At the DFT (PBEsol) level, triclinic Al2BeC2 (P1) shows a calculated bandgap energy of 0.60 eV.

According to HSE06 hybrid DFT, triclinic PtAc6I10 (P-1) has a calculated bandgap energy of 0.65 eV.

At the HSE06 hybrid DFT level, monoclinic TaSbO5 (Cc) shows a calculated bandgap energy of 4.19 eV.

According to G0W0 with spin-orbit coupling, monoclinic WCsS3 (C2/m) has a calculated bandgap energy of 2.42 eV.

At the HSE06 hybrid DFT level, tetragonal AuTlS2 (P4/mbm) shows a calculated bandgap energy of 0.78 eV.

At the r2SCAN meta-GGA level, tetragonal Pd2Y3 (P4/mbm) (no spin) shows a calculated bandgap energy of 0.00 eV.

According to HSE06 hybrid DFT, cubic Pa2Sr2O7 (Fd-3m) has a calculated bandgap energy of 2.94 eV.

According to HSE06 hybrid DFT, tetragonal SnAl2ZnP4 (I-42m) has a calculated bandgap energy of 2.01 eV.

At the HSE06 hybrid DFT level, CaMgAlPN4 (I-4) shows a calculated bandgap energy of 5.17 eV.

According to HSE06 hybrid DFT, hexagonal ordered MgTe0.0625Se0.75S0.1875 (P63/mmc) has a calculated bandgap energy of 3.18 eV.

At the HSE06 with spin-orbit coupling level, tetragonal ZnAg2SiTe4 (I-4) shows a calculated bandgap energy of 1.30 eV.

According to r2SCAN meta-GGA, TaPt2 (P-3m1) has a calculated bandgap energy of 0.00 eV.

According to HSE06 hybrid DFT, Ruddlesden-Popper Zr2Ba3S7 (P42/mnm) has a calculated bandgap energy of 1.58 eV. Experimentally, it has a band gap of 1.28 eV (single crystal, 295 K, photoluminescence peak).

At the HSE06+D3 level, rhombohedral ordered MgTe0.8Se0.2 (R-3m) shows a calculated bandgap energy of 1.15 eV.

At the r2SCAN meta-GGA level, tetragonal Al3MgCu2PS5 (P-4) shows a calculated bandgap energy of 1.86 eV.

At the r2SCAN meta-GGA level, triclinic TcMoW2TaO15 (P-1) shows a calculated bandgap energy of 1.75 eV.

At the r2SCAN meta-GGA level, orthorhombic Co3Y5 (Cmcm) shows a calculated bandgap energy of 0.00 eV.

According to r2SCAN meta-GGA, triclinic Mo6RhY11Ba18O54 (P-1) has a calculated bandgap energy of 0.81 eV.

According to DD-RSH-CAM, trigonal AlMgLiO3 (P3112) has a calculated bandgap energy of 9.09 eV.

According to DFT (PBEsol), triclinic Hg2AgCsSi2Te6 (P-1) has a calculated bandgap energy of 0.92 eV.

At the HSE06 hybrid DFT level, rhombohedral Mo3Li2Se4 (R-3) shows a calculated bandgap energy of 2.04 eV.

According to an optimally tuned hybrid with spin-orbit coupling, rhombohedral Zn9Ge8Ta2O30 (R3) has a calculated bandgap energy of 5.23 eV.

At the HSE06 hybrid DFT level, Gd4NiHf2O12 (P1) shows a calculated bandgap energy of 2.62 eV.

According to HSE06 hybrid DFT, cubic Cu3TaPo4 (P-43m) has a calculated bandgap energy of 1.35 eV.

According to HSEsol, AgAl31Sn16Te16 (P2) has a calculated bandgap energy of 0.79 eV.

According to HSE06 hybrid DFT, rhombohedral scandium sesquioxide (R-3c) has a calculated bandgap energy of 6.03 eV. In experiments on Sc2O3 (Ia-3), the band gap is 6.0 eV (approximate).

At the HSE06 hybrid DFT level, hexagonal Mo2TaKSe6 (P-62m) shows a calculated bandgap energy of 1.35 eV.

According to HSE06+D3, orthorhombic TlIn2O6H3 (Pmn21) has a calculated bandgap energy of 2.67 eV.

According to HSE06 hybrid DFT, Ca5Ge2Te2 (Cmce) has a calculated bandgap energy of 1.48 eV.

According to HSE06 hybrid DFT, AcAsS (Pnma) has a calculated bandgap energy of 0.00 eV.

According to r²SCAN+rVV10, rhombohedral Hf7N8 (R-3m) has a calculated bandgap energy of 0.00 eV.

According to DD-r²SCANH with spin-orbit coupling, rhombohedral Al2Sr2C2O (R-3m) has a calculated bandgap energy of 1.77 eV.